Simulation summary

Calculations on Ba2YMoO6 in Fm-3m with DFT (r2SCAN) yield a cell parameter a of 8.391 Å, a theoretical density of 6.246 g cm⁻³, a mean nearest-neighbour (NN) spacing of 2.192 Å and a shortest interatomic distance of 1.964 Å. As measured, it has a = 8.392 Å (297.8 K, neutron powder diffraction).
Calculations on Zr_Sc (site 2 of 2) in orthorhombic In3 Mg1 Sc4 in Pmma, No. 51 (1 of 16 replaced) with DFT (r2SCAN) yield a cell parameter a of 10.28 Å, a b-axis length of 6.511 Å, a c-axis lattice parameter of 5.331 Å, a mean dopant–neighbour distance over the 12 closest atoms of 3.166 Å and an atomic volume change ΔΩ/Ω0 of -0.191 %.
With hybrid DFT (HSE06), we obtain for Bi_V in monoclinic Hf1 O4 V1 in C2/m, No. 12 (1 of 6 replaced) a cell parameter a of 12.76 Å, a b-axis length of 3.878 Å, a c-axis lattice parameter of 6.799 Å, a mean distance between the dopant and the closest atom of 2.040 Å and an atomic volume change ΔΩ/Ω0 of 4.097 %.
With DFT (PBEsol), we obtain for Re_Mn in tetragonal Ga2 Mn1 Zn1 in P4/mmm, No. 123 (1 of 8 replaced) a cell parameter a of 3.862 Å, a c-axis lattice parameter of 3.734 Å, a mean dopant–neighbour distance over the 12 closest atoms of 2.722 Å and an atomic volume change ΔΩ/Ω0 of 0.345 %.
Calculations on Mg3La4Sc in P4/mmm with DFT (r2SCAN) yield a cell parameter a of 3.950 Å, a c-axis lattice parameter of 16.12 Å, a theoretical density of 4.446 g cm⁻³, a mean nearest-neighbour (NN) spacing of 3.433 Å and a shortest interatomic distance of 3.418 Å.
With DFT (PBEsol), we obtain for monoclinic K1 Nb1 O3 in Pm, No. 6 a cell parameter a of 4.013 Å, a b-axis length of 3.960 Å and a c-axis lattice parameter of 4.049 Å. In the lab, K1 Nb1 O3 (Pm) shows a = 4.046 Å (nanostructure, 298 K, diffraction, on the paper's own axes).
Calculations on Ag_Pb in pyrite-type PbO2 (1 of 8 replaced) with DFT (r2SCAN) yield a cell parameter a of 5.335 Å, a mean dopant–neighbour distance over the 6 closest atoms of 2.113 Å and an atomic volume change ΔΩ/Ω0 of -1.777 %.
With DFT (r2SCAN), we obtain for Au_Pt (site 2 of 4) in tetragonal Hf2 Pt9 Zn1 in P4/mmm, No. 123 (1 of 18 replaced) a cell parameter a of 3.985 Å, a c-axis lattice parameter of 11.89 Å, a mean dopant–neighbour distance over the 12 closest atoms of 2.855 Å and an atomic volume change ΔΩ/Ω0 of 0.663 %.
Calculations on Ag6Cu5Al in Amm2 with DFT (r2SCAN) yield a cell parameter a of 8.974 Å, a b-axis length of 2.793 Å and a c-axis lattice parameter of 14.15 Å.
With DFT (r2SCAN), we obtain for Zn_Au (next to 10 Mg) in tetragonal Au3 Mg5 in I4/mcm, No. 140 (5.56% Zn doping) a cell parameter a of 10.59 Å, a c-axis lattice parameter of 5.355 Å, a mean dopant–neighbour distance over the 10 closest atoms of 2.945 Å and an atomic volume change ΔΩ/Ω0 of 0.133 %.
With hybrid DFT (HSE06), we obtain for Ag substituting for Y in scheelite-type YVO4 in I41/a (1 in 4) a cell parameter a of 5.011 Å, a c-axis lattice parameter of 11.27 Å, a mean dopant–neighbour distance over the 8 closest atoms of 2.420 Å and an atomic volume change ΔΩ/Ω0 of 0.353 %.
Calculations on tetragonal Co1 Nb1 Ti2 in P4/mmm, No. 123 with DFT (r2SCAN) yield a cell parameter a of 3.006 Å, a c-axis lattice parameter of 6.718 Å, a theoretical density of 6.771 g cm⁻³, a mean nearest-neighbour (NN) spacing of 2.645 Å and a shortest interatomic distance of 2.576 Å.